Computed values

Task: estimate the MACE-MPA-0 (machine-learned potential) result for Mo₆W (#148) (biaxially strained by -1% in the (0001) plane).
Answer: V/N 15.6 Å³/atom

Experiment gives Ag3BO3 (R32) a volume of 13.59 Å³/atom (diffraction).
Q: What does PET-OMat-S (machine-learned potential) give for Ag3BO3 (R32)?
A: The V/N is 13.9 Å³/atom.

Task: estimate the MACE-MPA-0+D3(BJ) (machine-learned potential) result for SiGe3N4O2 (P1) (+0.8% uniaxial strain along [010]).
Answer: V/N 13.4 Å³/atom

Q: What does DFT (PBEsol) give for In3GaAsSb3 (Cm) (-1.5% uniaxial strain along [100])?
A: The V/N is 31.1 Å³/atom.